1. LaMnSi2 in P4/mmm: DFT-PBE (remark: doubtful: it includes the strain energy of another functional's geometry) formation energy -0.19 eV atom⁻¹
2. Hf3W3CN5 in P3m1: DFT-PBE formation energy -0.74 eV atom⁻¹
3. Mn4Pb2O9F2 in C2/m: PBE+U formation energy -1.86 eV atom⁻¹
4. YSc4N5 in C2/m: MACE-MPA-0 (machine-learned potential) formation energy -1.88 eV atom⁻¹
5. Ga3Al2P2As3 in R3m: MACE-MPA-0 (machine-learned potential) formation energy -0.45 eV atom⁻¹
6. ordered ScCI0.5Br0.5, sheet: MACE-MPA-0 (machine-learned potential) formation energy -1.00 eV atom⁻¹
7. TiCu in R-3m: DFT (LDA) formation energy 0.09 eV atom⁻¹ [measured: TiCu (P4/nmm): formation enthalpy -22.2 kJ/mol (powder, calorimetry)]
8. TiO2 in Pnma: DFT-PBE formation energy -3.02 eV atom⁻¹ [measured: TiO2 (P42/mnm): formation enthalpy -943.9 kJ/mol (298 K, CODATA review of thermochemical data)]
9. Al3NAs2 in I-4m2: SevenNet-l3i5 (machine-learned potential) (remark: doubtful: it relaxed to a cell whose proportions differ from the given one's by over 8%) formation energy -0.52 eV atom⁻¹
10. Sr2TiSnO6 in Amm2: DFT-r2SCAN (remark: doubtful: it includes the strain energy of another functional's geometry) formation energy -2.98 eV atom⁻¹
11. AgGaSeTe in P4/mmm: vdW-DF-C09 (remark: doubtful: it includes the strain energy of another functional's geometry) formation energy -0.17 eV atom⁻¹
12. Ti2VMoN4 in Cm: PET-MAD-S 1.6 (machine-learned potential) formation energy -1.39 eV atom⁻¹
13. Cs2SiSe4 in C2/m: PET-MAD-S 1.6 (machine-learned potential) formation energy -1.05 eV atom⁻¹
14. Na3RbF4 in Imma, Imma order with 50% unlike pairs: DFT-PBE formation energy -2.55 eV atom⁻¹
15. Ba2ZnO3 in C2/c: DFT-PBE formation energy -2.37 eV atom⁻¹
16. Co3PdGeSi3 in R3: DFT-PBE formation energy -0.37 eV atom⁻¹